Calculated properties

Task: estimate the PBE result for Ge4 Si1 Sn1 (space group P3m1) (biaxial ε<sub>∥</sub> = -0.75%, (11-20) plane) (remark: without LO-TO splitting).
Answer: highest optical phonon frequency at Γ 371 cm-1

Task: estimate the LDA result for Br1 I2 Tl3 (space group P4/mmm) (remark: without LO-TO splitting).
Answer: highest optical phonon frequency at Γ 104 cm-1

Q: What does MACE-MPA-0 (machine-learned potential) give for AlIn3SbP3 (space group R3m) (remark: without LO-TO splitting)?
A: The highest optical phonon frequency at Γ is 363 cm-1.

Task: estimate the PET-OMAD-S (machine-learned potential) result for wurtzite CdSe (space group P6<sub>3</sub>mc) (biaxial ε<sub>∥</sub> = -2.4%, (0001) plane) (remark: without LO-TO splitting).
Answer: highest optical phonon frequency at Γ 190 cm-1

Task: estimate the PBE result for hexagonal WSi<sub>2</sub> (space group P6<sub>2</sub>22) (biaxial ε<sub>∥</sub> = -1.2%, (0001) plane) (remark: without LO-TO splitting).
Answer: highest optical phonon frequency at Γ 422 cm-1
Experimentally, WSi2 (I4/mmm) has a highest zone-centre phonon of 450 cm⁻¹ (film, Raman scattering).

Q: What does Stillinger-Weber (force field) give for a sheet of WS2 (remark: without LO-TO splitting)?
A: The highest optical phonon frequency at Γ is 486 cm-1.

Task: estimate the PET-OMat-S (machine-learned potential) result for Al1 In1 N5 Y3 (space group Cm) (remark: without LO-TO splitting).
Answer: highest optical phonon frequency at Γ 579 cm-1

Task: estimate the SevenNet-0 (machine-learned potential) result for La1 O6 Sn2 Ta1 (space group Pmm2) (remark: without LO-TO splitting).
Answer: highest optical phonon frequency at Γ 832 cm-1

Q: What does PBE give for Al2 La1 O6 Ti1 (space group R32) (remark: without LO-TO splitting)?
A: The highest optical phonon frequency at Γ is 744 cm-1.

Task: estimate the PET-OMat-S (machine-learned potential) result for Co2 Pd5 Pt1 (space group P4/mmm) (remark: without LO-TO splitting).
Answer: highest optical phonon frequency at Γ 212 cm-1

Task: estimate the PBEsol result for LiInO2 (space group I41/amd) (+2.4% biaxial strain in the (001) plane) (remark: without LO-TO splitting).
Answer: highest optical phonon frequency at Γ 502 cm-1

Q: What does PBE give for Ca1 O2 Se1 Ti1 (space group P3m1) (remark: without LO-TO splitting)?
A: The highest optical phonon frequency at Γ is 598 cm-1.

Q: What does PET-OMat-S (machine-learned potential) give for Br1 Cl2 Cs3 I1 Na1 (space group P4/mmm) (remark: without LO-TO splitting)?
A: The highest optical phonon frequency at Γ is 114 cm-1.

Task: estimate the PET-OMat-S (machine-learned potential) result for Co2 Ge4 Pd1 Pt1 (space group Pm) (remark: without LO-TO splitting).
Answer: highest optical phonon frequency at Γ 276 cm-1

Q: What does rev-vdW-DF2 give for beta-SnSe (remark: without LO-TO splitting)?
A: The highest optical phonon frequency at Γ is 159 cm-1.

Q: What does MACE-MPA-0 (machine-learned potential) give for Al3 In1 Zn2 (space group Fmm2) (remark: without LO-TO splitting)?
A: The highest optical phonon frequency at Γ is 249 cm-1.

Task: estimate the PBEsol result for As1 B1 In1 P1 (space group Pmm2) (remark: without LO-TO splitting).
Answer: highest optical phonon frequency at Γ 600 cm-1

Task: estimate the GFN1-xTB (tight binding) result for alpha-Ti (space group P63/mmc) (+1.5% uniaxial strain along [1-100]) (remark: without LO-TO splitting).
Answer: highest optical phonon frequency at Γ 306 cm-1

Task: estimate the SevenNet-0 (machine-learned potential) result for a sheet of Bi1 Ge1 S4 Sb1 (remark: without LO-TO splitting).
Answer: highest optical phonon frequency at Γ 272 cm-1

Q: What does MACE-MPA-0 (machine-learned potential) give for Ca1 O6 Pb1 Ru2 (space group I-42m) (remark: without LO-TO splitting)?
A: The highest optical phonon frequency at Γ is 582 cm-1.

Task: estimate the PBE result for Bi2 O2 S1 (space group I4/mmm) (remark: without LO-TO splitting).
Answer: highest optical phonon frequency at Γ 447 cm-1

Task: estimate the PBEsol result for Ca1 La2 Se4 (space group I-42d) (remark: without LO-TO splitting).
Answer: highest optical phonon frequency at Γ 184 cm-1

Task: estimate the GFN1-xTB (tight binding) result for 2H-WSe2 (space group P63/mmc) (+2% biaxial strain in the (0001) plane) (remark: without LO-TO splitting).
Answer: highest optical phonon frequency at Γ 303 cm-1
When unstrained WSe2 (P63/mmc) is measured, the highest zone-centre phonon is 310 cm⁻¹ (resonant Raman scattering).

Q: What does PBE give for Mg1 Se2 Zn1 (space group P3m1) (remark: without LO-TO splitting)?
A: The highest optical phonon frequency at Γ is 281 cm-1.

Q: What does SevenNet-l3i5 (machine-learned potential) give for Co1 Mn1 Ni1 Si1 (space group F-43m) (remark: without LO-TO splitting)?
A: The highest optical phonon frequency at Γ is 288 cm-1.

Task: estimate the PET-OMAD-S+D3(BJ) (machine-learned potential) result for Cd1 Se2 Zn1 (space group P3m1) (remark: without LO-TO splitting).
Answer: highest optical phonon frequency at Γ 220 cm-1

Task: estimate the PBE result for Ga1 N3 Sc2 (space group Immm) (remark: without LO-TO splitting).
Answer: highest optical phonon frequency at Γ 578 cm-1

Q: What does SevenNet-0+D3(BJ) (machine-learned potential) give for Cs1 I3 Sr1 (space group Pm-3m) (remark: without LO-TO splitting)?
A: The highest optical phonon frequency at Γ is 132 cm-1.

Task: estimate the PET-OMat-S (machine-learned potential) result for Co7 Rh1 (space group Fmmm) (remark: without LO-TO splitting).
Answer: highest optical phonon frequency at Γ 253 cm-1

Task: estimate the SevenNet-0 (machine-learned potential) result for Cd3 Mg3 S5 Se1 (space group Pmm2) (remark: without LO-TO splitting).
Answer: highest optical phonon frequency at Γ 311 cm-1

Q: What does r2SCAN give for AgZn (space group P4/mmm) (remark: without LO-TO splitting)?
A: The highest optical phonon frequency at Γ is 157 cm-1.